crystal  space group  theory  average volume per atom [Å3/atom]  measured
BiTi$_8$O$_7$  Cmmm  r2SCAN meta-GGA  12.4  -
Rh$_2$Pt  Pnma  r2SCAN meta-GGA  14.2  -
La$_3$InTe$_6$  Cmc2$_1$  r2SCAN+rVV10  36.6  -
LuPdAl  P$\bar{6}$2m  r2SCAN meta-GGA  19.0  -
AlSiS  R-3m  r2SCAN+rVV10  21.4  -
AgCu15P16N32  I-4  r2SCANh  9.6  -
TiTaCu$_2$  P4/nmm  r2SCAN meta-GGA  14.6  -
Be15FeO16  Cm  r2SCAN meta-GGA  7.2  -
CsAlO2  Fd-3m  HSE06 hybrid DFT  16.8  volume 16.60 Å³/atom (diffraction)
HfTa$_3$C$_2$  P$\bar{3}$m1  DFT-LDA  13.8  -
RbMn$_4$Se$_8$  R$\bar{3}$m  r2SCAN+U  30.5  -
ZnHf$_{23}$N$_{12}$  Pmm2  r2SCAN meta-GGA  15.3  -